Simulation summary

PBE+D3(BJ) predicts that Sn substituting for As (site 1 of 2) in B3As2Sb (P3m1) (1 in 8) has a computed largest energy gap near the Fermi level of 0.644 eV and a computed energy gap between occupied and unoccupied states of 0.000 eV.
HSE06@PBE gives Y3LuO6 (R3, No. 146) a computed largest energy gap near the Fermi level of 6.263 eV and a computed energy gap between occupied and unoccupied states of 6.263 eV.
r2SCAN+D3(BJ)-ATM gives a neutral Bi vacancy (5-fold site) in Bi2SO5 (Aem2, No. 39) (32 atoms per supercell) a computed largest energy gap near the Fermi level of 2.697 eV and a computed energy gap between occupied and unoccupied states of 0.123 eV.
LDA gives a neutral As vacancy in PbAs2Se2Te2 (R-3m, No. 166) (28 atoms per supercell) a computed largest energy gap near the Fermi level of 0.435 eV and a computed energy gap between occupied and unoccupied states of 0.000 eV.
PBEsol0 gives GeSi5N8 (Pm) a computed largest energy gap near the Fermi level of 6.161 eV and a computed energy gap between occupied and unoccupied states of 6.161 eV.
r2SCAN gives a Sb dopant on a Zn site (next to 1 Se and 3 Te) in Zn2SeTe (R3m, No. 160) (sublattice concentration 1/14) a computed largest energy gap near the Fermi level of 0.889 eV and a computed energy gap between occupied and unoccupied states of 0.000 eV. In the lab, undoped ZnSe0.5Te0.5 (alloy, F-43m) shows a band gap of 2.12 eV.
PBE predicts that a neutral Zr-on-Hf antisite (site 2 of 2) in Hf3ZrO8 (I-42m, No. 121) (48 atoms per supercell) has a computed largest energy gap near the Fermi level of 4.388 eV and a computed energy gap between occupied and unoccupied states of 4.388 eV.
HSE06 predicts that TiSi2O6 (C222, No. 21) has a computed largest energy gap near the Fermi level of 6.030 eV and a computed energy gap between occupied and unoccupied states of 6.030 eV.
B3LYP predicts that MgH2 (Imma, No. 74) has a computed largest energy gap near the Fermi level of 4.617 eV and a computed energy gap between occupied and unoccupied states of 4.617 eV.
r2SCAN predicts that Mg substituting for Sc (site 2 of 2) in Sc2S3 (Fddd) (1 in 16) has a computed largest energy gap near the Fermi level of 1.297 eV and a computed energy gap between occupied and unoccupied states of 0.000 eV. Experiment gives undoped Sc2S3 (Fddd) a band gap of 2.78 eV.
HSE06 gives a neutral Cd interstitial in Cd3S2Se (P3m1) (36-atom cell) a computed largest energy gap near the Fermi level of 1.047 eV.
PBE0@PBE predicts that WMo3S8 (Pmm2, No. 25) has a computed largest energy gap near the Fermi level of 2.081 eV and a computed energy gap between occupied and unoccupied states of 2.081 eV.
HSEsol gives MoSeTe (P-6m2, No. 187) a computed largest energy gap near the Fermi level of 0.785 eV and a computed energy gap between occupied and unoccupied states of 0.785 eV.
r2SCAN+rVV10 gives a neutral S-on-Sn antisite (site 1 of 2) in TiSn2S3Se3 (P3m1, No. 156) (36 atoms per supercell) a computed largest energy gap near the Fermi level of 0.474 eV and a computed energy gap between occupied and unoccupied states of 0.474 eV.
r2SCAN gives a P dopant on an As site (next to 2 Al and 2 In) in In2AlAs3 (I-4m2, No. 119) (sublattice concentration 1/15) a computed largest energy gap near the Fermi level of 0.833 eV and a computed energy gap between occupied and unoccupied states of 0.833 eV.
HSE06 predicts that a Hf dopant on a Sc site in YScTa2O8 (P2, No. 3) (sublattice concentration 1/4) has a computed largest energy gap near the Fermi level of 5.527 eV, a computed energy gap between occupied and unoccupied states of 0.000 eV, a net μ_spin per cell of 1 μB and a largest on-site spin moment of 0.103 μB.
PBE0 gives the neutral H interstitial in TiSi3C4 (R3m, No. 160) (32 atoms per supercell) a computed largest energy gap near the Fermi level of 1.325 eV, a computed energy gap between occupied and unoccupied states of 0.000 eV, a net μ_spin per cell of 1 μB and a largest on-site spin moment of 0.225 μB.
HSE06@PBE predicts that a neutral S vacancy in Ga4Se3S (P3m1, No. 156) (32 atoms per supercell) (remark: doubtful) has a computed largest energy gap near the Fermi level of 0.717 eV.
HSE06@PBE gives W4SSe7 (P3m1) a computed largest energy gap near the Fermi level of 1.193 eV and a computed energy gap between occupied and unoccupied states of 1.193 eV.
PBEsol predicts that In2Al2PSb3 (Pmm2, No. 25) has a computed largest energy gap near the Fermi level of 0.355 eV and a computed energy gap between occupied and unoccupied states of 0.355 eV.
LDA gives Cs2LiIrC6N6 (Fm-3m, No. 225) a computed largest energy gap near the Fermi level of 5.313 eV and a computed energy gap between occupied and unoccupied states of 5.313 eV.
HSE06@PBE gives GeSb2Se2Te2 (R3m, No. 160) a computed largest energy gap near the Fermi level of 0.589 eV and a computed energy gap between occupied and unoccupied states of 0.589 eV.
rev-vdW-DF2 predicts that a neutral S-on-Sb antisite (site 2 of 2) in a sheet of GeSb2S4 (28 atoms per supercell) has a computed largest energy gap near the Fermi level of 0.656 eV and a computed energy gap between occupied and unoccupied states of 0.000 eV.
PBE predicts that a neutral Al vacancy (site 2 of 6) in Al2PAs (Pm, No. 6) (24 atoms per supercell) (remark: doubtful: the cell, or its vacuum, may be too small for this result) has a computed largest energy gap near the Fermi level of 0.954 eV and a computed energy gap between occupied and unoccupied states of 0.042 eV.
PBE0 gives a Ge dopant on an Al site in MgScAlO4 (R3m, No. 160) (ε_biaxial = +0.5%, strain plane (0001) in the ordered-cell basis, doping level 1/4) a computed largest energy gap near the Fermi level of 3.392 eV and a computed energy gap between occupied and unoccupied states of 0.000 eV.
PBE gives a Sb dopant on a Pt site in Cs2PtH6 (Fm-3m, No. 225) (sublattice concentration 1/4) a computed largest energy gap near the Fermi level of 2.517 eV and a computed energy gap between occupied and unoccupied states of 0.000 eV.
LDA predicts that wurtzite CdS (P63mc) has a computed largest energy gap near the Fermi level of 0.897 eV and a computed energy gap between occupied and unoccupied states of 0.897 eV. Experimentally, it has a band gap of 2.4 eV (greenockite).
PBEsol predicts that Mg2ZrO4 (Imma, No. 74) has a computed largest energy gap near the Fermi level of 3.865 eV and a computed energy gap between occupied and unoccupied states of 3.865 eV.
PBE0@PBE predicts that a neutral P-on-N antisite in B2NP (P3m1) (36-atom cell) has a computed largest energy gap near the Fermi level of 1.588 eV and a computed energy gap between occupied and unoccupied states of 1.588 eV.
PBE gives F substituting for O (7-fold site) in Cs2RbTaO8 (I-42m) (1 in 16) a computed largest energy gap near the Fermi level of 3.328 eV and a computed energy gap between occupied and unoccupied states of 0.000 eV.
HSE06 gives a neutral O vacancy in MnHfO3 (R3c, No. 161) (40 atoms per supercell) a computed largest energy gap near the Fermi level of 2.168 eV, a computed energy gap between occupied and unoccupied states of 2.168 eV, a net μ_spin per cell of 0.000 μB and a largest on-site spin moment of 4.063 μB.
PBEsol gives alpha-Si3N4 (P31c, No. 159) a computed largest energy gap near the Fermi level of 4.521 eV and a computed energy gap between occupied and unoccupied states of 4.521 eV. As measured, it has an optical gap of 5.6 eV (powder, diffuse reflectance edge).